hexagonal barium dibromide (101̄0) [P6̄2m, No. 189], 7.3 Å thin film
functional: evGW0@r2SCAN
calculated bandgap: 7.99 eV

hexagonal hafnium(III) nitride (112̄0) [P6₃/mmc, No. 194], 4.7 Å thin film
functional: HSE
remark: doubtful
mean density of states in a window of roughly ±0.2 eV centred on EF: 0.226 states/eV per atom

Mg3Cd2ZnS6 [P3m1], Al substituting for Zn, 1 in 4
functional: r²SCAN
remark: doubtful: the moment doesn't fit the electron count, so bands are partly filled on this k-mesh
calculated widest DOS gap near the Fermi level EF: 2.051 eV
calculated E_LUMO − E_HOMO: 0.000 eV

hexagonal RbLiCrO₄ [P6₃, No. 173]
functional: evGW@r2SCAN
calculated widest DOS gap near the Fermi level EF: 7.348 eV
calculated E_LUMO − E_HOMO: 7.348 eV

orthorhombic MgCu₂O₃ [Pmmn, No. 59], Bi on the Mg site (Bi_{Mg}), 1 in every 8 substituted
functional: MS-PBEl
mean density of states in a window of roughly ±0.4 eV centred on EF: 0.362 states/eV per atom

tetragonal InAl₄P₂As₃ [I4̄m2, No. 119], Zn on the In site (Zn_{In}), 1 in every 5 substituted
functional: HSE
calculated widest DOS gap near the Fermi level EF: 1.702 eV
calculated E_LUMO − E_HOMO: 0.000 eV
total magnetic moment per cell: 1 Bohr magnetons
largest local magnetic moment (spin contribution): 0.071 Bohr magnetons

trigonal Mg₂Al₂Se₅ [P3̄m1, No. 164]
functional: PBEsol+D3
calculated widest DOS gap near the Fermi level EF: 1.202 eV
calculated E_LUMO − E_HOMO: 1.202 eV

tetragonal cadmium(II) selenide [P4₂/mnm, No. 136]
functional: GAM
volume per atom: 33.0 Å^3/atom
experimental value: CdSe (P63mc): volume 28.05 Å³/atom (diffraction)

post-perovskite calcium iridate (110), 9.0 Å thin film
functional: r²SCAN
remark: doubtful
net magnetization: 0.07 μ_B/atom

tetragonal InBN₂ [I4̄2d, No. 122], Si on the N site (Si_{N}), 1 in every 16 substituted
functional: r²SCAN
lattice parameter a: 4.551 angstrom
unit-cell edge length c: 7.852 angstrom
mean dopant–neighbour distance over the 2 closest atoms: 1.966 angstrom
change in cell volume per atom: 5.329 %

tetragonal SrMgZnGe₂ (100) [I4̄m2, No. 119], 8.8 Å thin film
functional: r2SCAN+SOC
electron work function: 3.29 eV

CdIn2O4 [I41/amd], Tl substituting for Cd, 1 in 4
functional: BLYP
calculated widest DOS gap near the Fermi level EF: 0.518 eV
calculated E_LUMO − E_HOMO: 0.000 eV